| Crystal | Symmetry | Case | Functional | Heat of formation [eV atom⁻¹] | observed |
|---|---|---|---|---|---|
| BaSi2 | Pnma | - | LAK | -0.2 | - |
| Na2CoS2 | P-4m2 | - | r²SCAN | -0.9 | - |
| Cs3CuO3 | C2/m | - | r²SCAN | -1.1 | - |
| NaAlGe2As4 | I-4 | - | r²SCAN | -0.2 | - |
| Mn2FeCl6 | P-421m | - | r²SCAN+U | -1.5 | - |
| ordered Ge0.5Si1.5MoN4 | P3m1 | - | r²SCAN | -0.9 | - |
| Na5AuSb2 | Pmma | - | r²SCAN+rVV10 | -0.5 | - |
| Y6Ni8Zn15 | Fm-3m | - | r²SCAN | -0.4 | - |
| Ca2MnAs2 | Cmc21 | - | r²SCAN | -1.2 | - |
| CsTl4I5 | I4/m | - | r²SCAN+rVV10 | -0.9 | - |
| NiCr3O6 | R3 | - | r²SCAN+U | -2.0 | - |
| TiCoBi | F-43m | - | r²SCAN+rVV10 | -0.3 | - |
| Mn4RuAu | P4/mmm | - | r²SCAN | -0.2 | - |
| TlNdS2 | R-3m | - | r²SCAN | -1.7 | - |
| RbBi2BrF6 | P-3m1 | - | r²SCAN+rVV10 | -2.5 | - |
| TiTa4C5 | I4/m | - | r²SCAN+rVV10 | -0.8 | - |
| ordered Sr0.5Ca0.5S | R-3m | - | r²SCAN+rVV10 | -2.5 | - |
| Fe3Se4 | C2/m | - | r²SCAN | -0.3 | formation enthalpy = -212.2 kJ/mol |
| La2Fe2N5 | P4/mmm | - | r²SCAN | -0.6 | - |
| Li2MoTcO6 | R3 | - | r²SCAN+U | -2.0 | - |
| ZrNiBe2 | R-3m | - | r²SCAN | -0.3 | - |
| Cs2Sr2(O2)3 | P63/m | - | r²SCAN | -1.6 | - |
| FeS | Pnnm | - | r²SCAN | -0.5 | FeS (pyrrhotite-α): formation enthalpy = -0.5182 eV/atom (298 K) |
| Ra2FePdO6 | P2/c | - | r²SCAN+U | -1.9 | - |
| TlAgS | Cmcm | - | r²SCAN+rVV10 | -0.2 | TlAgS (Pnma): formation enthalpy = -72.91 kJ/mol (298 K, EMF) |
| α-Hg3S2Cl2 | I213 | - | HSE06+D3 | -0.5 | - |
| Sr2IrSi3 | P6/mmm | - | r²SCAN | -0.6 | - |
| ZrTa2Si | P4/mmm | nonmagnetic calculation | PBE | -0.5 | - |
| KNaAg3F5 | R3m | - | r²SCAN+U | -1.9 | - |
| Y2Be2S | R-3m | - | r²SCAN | -1.0 | - |
| Pu2Mo3Si4 | P21/c | - | r²SCAN | -0.6 | - |
| GdLu5Al2C2 | P4/mmm | - | r²SCAN | -0.5 | - |